| Compound | Space group | System | Functional | Remark | Result | measured |
|---|---|---|---|---|---|---|
| zinc sulfide | P6₃/mmc | - | PBE | - | E_f -0.47 eV/atom | ZnS (phase not stated): formation enthalpy = -206 kJ/mol, or -1.068 eV/atom (298 K) |
| cubic perovskite sodium tantalate | - | -3% uniaxial strain along [001] | SevenNet-0+D3(BJ) (machine-learned potential) | - | minimum optical phonon frequency ω_min at the Γ point (imaginary modes negative) -126.5 cm^-1 | - |
| ordered Si₀.₅Ge₀.₅ | R3m | - | rSCAN | - | hole effective mass mh* harmonically averaged over directions 0.192 m₀ | - |
| thortveitite-type manganese pyrovanadate | - | +2.4% uniaxial strain along [010] | MACE-MPA-0 (machine-learned potential) | - | mean atomic volume 13.5 Å3/atom | unstrained Mn2V2O7 (C2/m): volume = 12.85 Å³/atom (diffraction) |
| In₂GaAl₂Sb₅ | Imm2 | - | PET-OMat-S (machine-learned potential) | - | minimum optical phonon frequency ω_min at the Γ point (imaginary modes negative) 37.93 cm^-1 | - |
| Sc4YN5 | I4/mmm | - | PBE | - | Hill-averaged shear modulus GH 142.2 GPa; Young's modulus E in the Hill approximation 339.5 GPa; elastic constant C11 377.6 GPa; elastic constant C12 76.90 GPa; elastic constant C13 97.16 GPa; elastic constant C33 363.5 GPa | - |
| ordered Ge₀.₅Si₀.₅C | R3m | +1% biaxial strain in the (11-20) plane | GLLB-SC | - | calculated energy band gap 2.41 eV | - |
| K₂NaCl₃ | P3̄m1 | +1.2% biaxial strain in the (0001) plane | r²SCAN+D3(BJ) | - | strain energy Es 0.510 meV atom⁻¹; mean in-plane stress (negative in compression) 0.379 GPa | - |
| CaTi₂GeO₆ | Fm3̄m | on the lattice of CaTi2SnO6 | LDA | - | conduction-band effective mass 0.54 m₀ | - |
| ordered In₀.₇₅Al₀.₂₅P | Amm2 | - | PBE | - | density 4.127 g/cm³; average nearest-neighbor distance 2.480 Å; length of lattice vector a 4.130 Å; unit cell dimension b 8.261 Å; cell length c 11.68 Å; mean P-site bond distance (CN = 4) 2.531 Å | - |
| GaBN2 | P-62m | - | HSE06@PBE | - | calculated lowest direct band-gap energy E_dir 3.635 eV | - |
| vanadium ditelluride | P3̄m1 | - | PBE | doubtful | density of states within about 0.2 eV of the Fermi energy 0.624 states/eV per atom; spin polarization near the Fermi level 11.09 % | - |
| BP | Fm-3m | - | MACE-MPA-0 (machine-learned potential) | - | E_f 0.61 eV/atom | BP (F-43m): formation enthalpy = -115 kJ/mol (give or take 0.024, from β-rhombohedral boron and white phosphorus, at 298 K, by fluorine combustion calorimetry) |
| In₃PSb₂ | I4̄m2 | +1.5% biaxial strain in the (001) plane | PET-MAD-S 1.6 (machine-learned potential) | - | strain energy Es 2.802 meV atom⁻¹; mean in-plane stress (negative in compression) 0.935 GPa | - |
| zinc indium sulfide | I4̄ | - | PBE+D3 | without LO-TO splitting | maximum zone-center phonon frequency (no LO-TO splitting) 327 cm^-1 | - |
| Co₁₁Pd₃ | P3m1 | +1.2% biaxial strain in the (0001) plane | EAM (force field) | - | strain energy Es 3.175 meV atom⁻¹; mean in-plane stress (negative in compression) 3.435 GPa | - |